Simulation summary

crystal, symmetry, system, method, remark, result, measured
zirconium germanide Zr3Ge2, P4/mbm, (111) facet, DFT (r2SCAN), -, surface energy 1.88 J m-2, -
Cu2MgGeSe4, I-42m, -, DD-r²SCANH with spin-orbit coupling, -, calculated band gap 1.06 eV, -
PrSF, P4/nmm, -, r²SCAN+rVV10, -, density 5.82 g cm⁻³; energy above the convex hull of competing phases -66 meV/atom, "density = 5.68 g/cm³ (tetragonal PbFCl type, 298 K, directly measured, not X-ray)"
CaRuO4, I41/a, -, DFT (r2SCAN), -, maximum local moment m_max 0.79 μ_B; μ0M 0.00 T; energy change from FM to the most stable non-FM ordering -12 meV per magnetic atom, -
NaAsTeO6, P-31c, -, DFT (r2SCAN), -, V/N 12.4 Å^3/atom, -
strontium zinc germanide Sr4Zn3Ge, Pmm2, (001) facet, RPBE, -, N adsorption energy (RPBE) -0.44 eV, -
magnesium tin arsenide MgSn2As2, R-3m, -, r²SCAN+rVV10, -, density 5.76 g cm⁻³; energy above the convex hull of competing phases 38 meV/atom; cohesive energy of the solid 3.26 eV per atom; density of states at the Fermi energy 0.22 per eV per atom, -
Y3Ir3Al intermetallic, Cmcm, "(021) facet, slab: large", RPBE, -, H adsorption energy (RPBE) -0.70 eV; CO adsorption energy (RPBE) -1.95 eV; relative adsorption energy Ead(H) − Ead(CO) at the RPBE level 1.25 eV, -
Sr2MgGe2O7, P-42_1m, -, DFT (r2SCAN), -, net magnetic moment μ 0.00 μ_B/atom, -
Ca3Au4Ga4 intermetallic, Immm, -, DFT (r2SCAN), -, ΔHf -0.70 eV per atom, -
SrMg3In2 intermetallic, C2/m, -, r²SCAN+rVV10, -, Wulff shape elongation 1.08; flatness of the equilibrium crystal habit 1.05; proportion of the equilibrium particle surface occupied by the dominant facet type 18 %; weighted surface energy γ̄ (Wulff shape) 0.791 J m-2; formation energy of a 5 nm nanoparticle -0.125 eV per atom; Wulff crystal sphericity 0.96, -
tin sesquioxide (Sn2O3), P2_1/c, (100) facet, DFT (r2SCAN), -, surface energy 0.08 J m-2, -
magnesium mercury cadmium telluride MgHg2CdTe4, I-42m, Na interstitial defect (Na_i), a hydrogen-like model (on r²SCAN+rVV10's band mass), a hydrogen-like estimate, "depth of the donor charge transition level from the CBM 0.01 eV; deepest defect energy level (above the VBM or below the CBM, whichever is closer) 0.01 eV", -
alpha-tetraphosphorus pentasulfide, -, -, DFT (r2SCAN), -, ΔHf -0.20 eV per atom, formation enthalpy = -72.8 kcal/mol (298 K)
Ga8Sb7As, F-43m, (110) surface, r²SCAN+rVV10, -, surface energy 0.69 J m-2, -
double perovskite lanthanum zinc titanate, -, -, r²SCAN+rVV10, -, calculated band gap 3.34 eV, "band gap = 3.9 eV (powder, diffuse reflectance)"